Computed values

DFT (PBE) predicts that AuIn4 (space group Ccce) (+0.75% biaxial strain in the (001) plane) has a volume per atom of 26 Å3/atom.

DFT (PBE) predicts that SrSnO3 (space group Cmmm) (on the lattice of SrTiO3) (remark: doubtful) has a reciprocal of the direction-averaged inverse hole effective mass of 0.965 mₑ.

WC gives RhAgCu4 (space group R-3m) a calculated electronic band gap of 0.0 eV.

PBE+D3(BJ) gives Al3In (space group I4/mmm) a lowest zone-centre optic mode frequency (negative when imaginary) of 127.8 cm^-1.

PET-OMAD-S+D3(BJ) (machine-learned potential) gives CuGaBr4 (space group P2/m) a lowest zone-centre optic mode frequency (negative when imaginary) of 30.99 cm^-1.

PET-OMAD-S (machine-learned potential) gives a 2D form of SnSe2 (under an in-plane biaxial strain of +3%) (remark: without LO-TO splitting) a maximum zone-center phonon frequency (no LO-TO splitting) of 242 cm^-1.

DFT-LDA gives ScInAl2N4 (space group I-4) (remark: doubtful: it includes the strain energy of another functional's geometry) a ΔE_f of -1.4 eV per atom.

DFT (PBEsol) predicts that GaSb (under uniaxial strain of +1.6% in the [001] direction, other dimensions fixed) has a lowest zone-centre optic mode frequency (negative when imaginary) of 216.1 cm^-1.

GLLB-SC predicts that Sn2GeSi3N8 (space group Pm) has a calculated electronic band gap of 3.4 eV.

PBE0@PBE predicts that ferroelectric orthorhombic HfO2 (strained +4.5% in shear between [100] and [010]) has a calculated minimum vertical band gap of 7.256 eV. Experiment gives unstrained HfO2 (monoclinic, P21/c) a smallest direct gap of 5.61 eV (powder, 300 K, diffuse reflectance).

r2SCAN meta-GGA predicts that KBa4Sb3O (space group I4/mcm) (biaxial ε_∥ = -2.25%, (010) plane) has a lattice strain perpendicular to the (010) planes of 1.643 %.

SevenNet-0 (machine-learned potential) predicts that W3MoO12 (space group P4/mmm) (-0.5% biaxial strain in the (001) plane) has a volume per atom of 14 Å3/atom.

SevenNet-0 (machine-learned potential) gives Ba3ZrHf2O9 (space group P4/mmm) a shear modulus (VRH average) of 94.39 GPa, a VRH-averaged elastic modulus E of 236.4 GPa, a Poisson's ratio (Hill) of 0.252, an isotropic aggregate V_P of 6.204 km s⁻¹, a transverse sound velocity v_t of the polycrystalline aggregate of 3.572 km s⁻¹ and a Debye temperature from elastic constants of 478.6 K.

AM05 gives SnWTe4 (space group P-6m2) (remark: doubtful: it includes the strain energy of another functional's geometry) a ΔE_f of 0.0 eV per atom.

GW (G0W0 from PBEsol) gives GeSiO4 (space group Cmmm) (+3% biaxial (001) strain at constant perpendicular cell length) a calculated minimum vertical band gap of 4.776 eV.

DFT-LDA predicts that ScYO3 (space group R3c) has a calculated minimum vertical band gap of 4.457 eV.

DFT (PBEsol) gives rock-salt SnAs (space group Fm-3m) (strained +3.6% in shear between [110] and [001]) (remark: doubtful: the k-mesh, or the interpolation on it, may be too coarse) an E(ε) − E(0) of 2.226 meV atom⁻¹ and a τ of 0.927 GPa.

DFT (PBE) predicts that ScBi2AlO6 (space group R3) (biaxial ε_∥ = +3%, (0001) plane) has a calculated electronic band gap of 2.9 eV.

revTPSS gives Cd5SeTe4 (space group I4/mmm) an electronic density of states near the Fermi level (within about 0.2 eV) of 0.404 states/eV per atom.

MACE-MPA-0 (machine-learned potential) predicts that In3Cu5O4 (space group C2/m) has a lowest zone-centre optic mode frequency (negative when imaginary) of -54.96 cm^-1.

DFT (PBEsol) predicts that TiSiC2 (space group R3m) (uniaxially strained by +2.4% along [0001]) has a volume per atom of 12 Å3/atom.

DFT (PBE) predicts that ScBa2NbO6 (space group Amm2) (at the lattice parameters of ScPb2NbO6) (remark: doubtful) has an effective mass of electrons of 1.72 mₑ.

DFT (PBEsol) predicts that Sr2HfTiO6 (space group Amm2) (biaxial ε_∥ = +3%, (001) plane) (remark: doubtful) has a reciprocal of the direction-averaged inverse hole effective mass of 1.554 mₑ.

r2SCAN meta-GGA predicts that W3MoIr2Cu2 (space group Pm) (biaxial ε_∥ = +3%, (010) plane) has an a of 5.516 Å, a length of lattice vector b of 4.355 Å, a cell parameter along the c axis of 5.671 Å, a density of 16.07 g/cc, a mean NN distance of 2.680 Å and a shortest Cu–neighbor distance in the first coordination shell of 2.652 Å.

r2SCAN meta-GGA predicts that Ti2CoCu (space group P4mm) has a net magnetic moment μ of 0.3 μB per atom.

rSCAN gives Mo3VS4Se4 (space group P3m1) an electronic density of states near the Fermi level (within about 0.4 eV) of 0.076 states/eV per atom, a spin polarization ratio near the Fermi energy of -30.62 % and a largest atomic spin magnetic moment of 0.985 μ_B.

DFT (PBEsol) gives Ni2NCl (space group P-4m2) a volume per atom of 12 Å3/atom.

PET-OMat-S (machine-learned potential) gives Sn2Si2CGe3 (space group R3m) (remark: without LO-TO splitting) a maximum zone-center phonon frequency (no LO-TO splitting) of 534 cm^-1.

SevenNet-l3i5 (machine-learned potential) gives AlN (biaxial ε_∥ = -0.8%, (0001) plane) a volume per atom of 11 Å3/atom. In the lab, unstrained AlN (P63mc) shows a volume of 10.43 Å³/atom (diffraction).

SevenNet-l3i5 (machine-learned potential) predicts that Zr6AlSb (space group C2/m) (+2% biaxial (001) strain at constant perpendicular cell length) has an E(ε) − E(0) of 9.832 meV atom⁻¹ and a mean in-plane stress (negative in compression) of 3.541 GPa.

r²SCAN+D4 predicts that InGa3Se2S2 (space group P3m1) has a volume per atom of 24 Å3/atom.

DFT (PBE) predicts that InAlO3 (space group Cm) has a lowest zone-centre optic mode frequency (negative when imaginary) of 40.43 cm^-1, a mean high-frequency relative permittivity of 4.161 and a zero-frequency electronic refractive index (directional average) of 2.040.